Computed values

When the Bi3SbTe2 (010) surface (space group #15) (film 13.9 angstroms in thickness) is calculated with HSE06, the work function is 3.71 eV.

We ran AM05 on CaPd4In2Sn (space group R-3m) and found that its density of states within about 0.4 eV of the Fermi level is 0.353 states/eV per atom.

We ran r2SCAN50 on RbLiSnBrCl5 (space group #1) and found that its calculated band gap is 6.89 eV.

We ran PBEsol on a slab cut parallel to the (100) plane of ScFeSi (slab thickness of about 10 Å, indexed in the ordered cell, Fe atoms nearest the surface replaced with Ni) and found that its work function is 4.18 eV.

When Si substituting for As in H2InAsO5 (space group P-1) (1 in 4) is calculated with TASK, the net spin moment of the cell is 1 μB and the largest spin moment on one atom is 0.635 μB.

When a Ga dopant on a Ge site (GaGe) (site 1 of 2) in SrMgRh2Ge2 (space group #99) (1 out of 8) is calculated with PBEsol, the substitution energy is 0.13 eV.

We ran r2SCAN on Y4RuCu2Zn (space group #166) and found that its volume is 20.9 Å³ per atom.

When Y2CuAgSe4 (space group Pm) is calculated with LDA (remark: doubtful: it includes the strain energy of another functional's geometry), the formation energy is -1.20 eV per atom.

When the AuAg3 (010) surface (space group #12) (film 8.6 angstroms in thickness) is calculated with PET-OMat-S (machine-learned potential), the surface energy is 0.85 J/m².

We ran r2SCAN+D4 on the (100) surface of MgZn2S3 (space group I-4m2) (3.8 Å film) and found that its ionization energy is 6.52 eV.

When the FeSb2O6 (100) surface (space group #136) (film 7.0 angstroms in thickness) is calculated with N12, the work function is 5.90 eV.

When the (11-20) surface of Co2Pd2Ni3 (space group R3m) (5.1 Å film) is calculated with EAM (force field), the surface energy is 1.87 J/m².

When the (100) surface of Bi2CuO4 (space group I4/mmm) (5.9 Å film) is calculated with r2SCAN+SOC, the work function is 4.73 eV. Experimentally, Bi2CuO4 (P4/ncc) has a work function of 5.79 eV (film, UPS secondary-electron cutoff).

We ran PBEsol+D3(BJ) on a sheet of Bi4Sb2S2Te7 (remark: doubtful) and found that its electron affinity is 4.76 eV.

When a neutral Ar interstitial (Ar_i) in ScSb (space group #194) (32-atom supercell) is calculated with r2SCAN+SOC, the density of states within about 0.4 eV of the Fermi level is 0.205 states/eV per atom.

When a neutral Mn monovacancy (VMn) in UMnO4 (space group #74) (24-atom supercell) is calculated with HSE06, the calculated widest gap near the Fermi level is 0.919 eV, the calculated gap between filled and empty levels is 0.000 eV, the net spin moment of the cell is 13 μB and the largest spin moment on one atom is 4.061 μB.